Computed values

When O10 Ti1 V1 W2 in No. 25 is calculated with GGA-PBEsol (remark: doubtful: it includes the strain energy of another functional's geometry), the ΔE_f is -2.30 eV/atom. We ran RPBE+D3 on Bi4AsTe4Cl in C2/m (remark: doubtful: it includes the strain energy of another functional's geometry) and found that its ΔE_f is -0.25 eV/atom. We ran GGA-PBEsol on Be2 Bi1 I1 in No. 156 and found that its ΔE_f is 0.23 eV/atom. When B3 Ba1 Li1 S6 in No. 9 is calculated with PET-OMAD-S (machine-learned potential), the ΔE_f is -0.92 eV/atom. We ran PBE+D3(BJ) on a nanosheet of Br6 Ir1 Ti1 in No. 5 (1 layer thick) and found that its ΔE_f is -0.86 eV/atom. We ran GGA-PBEsol on Ge1 Sn1 in No. 166 (remark: doubtful: it includes the strain energy of another functional's geometry) and found that its ΔE_f is 0.03 eV/atom. When Mo1 Si8 Ta2 W1 in No. 35 is calculated with PET-OMAD-S (machine-learned potential), the ΔE_f is -0.50 eV/atom. We ran DFT-LDA on Ag1 Cu3 O2 in No. 64 and found that its ΔE_f is -0.42 eV/atom. We ran DFT-LDA on a nanosheet of Hf1 S5 Se1 Sn2 in No. 8 (1 layer thick) (remark: doubtful: it includes the strain energy of another functional's geometry) and found that its ΔE_f is -0.81 eV/atom. Experiment gives Ga1 Li2 (Cmcm) a formation enthalpy of -73.8 kJ/mol (by direct reaction calorimetry). When Ga1 Li2 in No. 63 is calculated with GGA-PBEsol, the ΔE_f is -0.31 eV/atom. We ran PET-MAD-S 1.6 (machine-learned potential) on Mg1 Sc7 in No. 187 and found that its ΔE_f is 0.02 eV/atom. When Ta4Nb4CP7 in Imm2 is calculated with GGA-PBEsol, the ΔE_f is -0.90 eV/atom. We ran GGA-PBE on rutile-type VF2 and found that its ΔE_f is -2.44 eV/atom. We ran PBE+D3(BJ) on Br1 S1 Sb1 in No. 62 and found that its ΔE_f is -0.63 eV/atom. When Cu3TaSeS3 in R3m is calculated with rSCAN (remark: doubtful: it includes the strain energy of another functional's geometry), the ΔE_f is -0.71 eV/atom. We ran PET-OMat-S (machine-learned potential) on Ga1 In1 P2 in No. 156 and found that its ΔE_f is -0.29 eV/atom. We ran DFT-LDA on Hf2Ti2NbC5 in Imm2 (remark: doubtful: it includes the strain energy of another functional's geometry) and found that its ΔE_f is -0.92 eV/atom. We ran PET-OMat-S+D3(BJ) (machine-learned potential) on Cd1 Hg2 Te3 in No. 44 and found that its ΔE_f is -0.17 eV/atom. We ran PET-OMat-S (machine-learned potential) on Ga2 In1 Sb3 in No. 156 and found that its ΔE_f is -0.11 eV/atom. We ran GGA-PBEsol on GaAl3SbAs3 in Pm and found that its ΔE_f is -0.30 eV/atom. When Ni5 Pd1 in No. 12 is calculated with PET-OMat-S (machine-learned potential), the ΔE_f is 0.04 eV/atom. We ran PET-OMat-S (machine-learned potential) on Al1 Ga3 In2 N6 in No. 12 and found that its ΔE_f is -0.06 eV/atom. When In4 P1 Sb3 in No. 215 is calculated with DFT-LDA, the ΔE_f is -0.09 eV/atom. When Co2 Fe3 in No. 166 is calculated with DFT-LDA, the ΔE_f is 0.04 eV/atom. Experimentally, Na3Bi (P63/mmc) has a formation enthalpy of -190.5 kJ/mol. We ran PET-OMAD-S (machine-learned potential) on Na3Bi in Fm-3m and found that its ΔE_f is -0.38 eV/atom. We ran GGA-PBE on a nanosheet of Bi3 Ge2 Sb3 Se12 Sn1 (remark: doubtful: it includes the strain energy of another functional's geometry) and found that its ΔE_f is -0.27 eV/atom. When In1 Sn1 in No. 12 is calculated with GGA-PBE (remark: doubtful: it includes the strain energy of another functional's geometry), the ΔE_f is 0.05 eV/atom. When a nanosheet of Cr1 Se4 Ta3 Te4 is calculated with PW91 (remark: not the ground state; doubtful: it includes the strain energy of another functional's geometry), the ΔE_f is -0.48 eV/atom. We ran revPBE+D3 on Hg1 I4 Mg1 in No. 11 and found that its ΔE_f is -1.01 eV/atom. We ran MACE-MPA-0 (machine-learned potential) on Co1 Ni4 Si10 in No. 71 and found that its ΔE_f is -0.39 eV/atom. We ran revPBE+D3(BJ) on rock-salt LuBi in Fm-3m (remark: doubtful: it includes the strain energy of another functional's geometry) and found that its ΔE_f is -0.78 eV/atom. When Os2 Sc1 in No. 194 is calculated with r2SCAN meta-GGA, the ΔE_f is -0.44 eV/atom.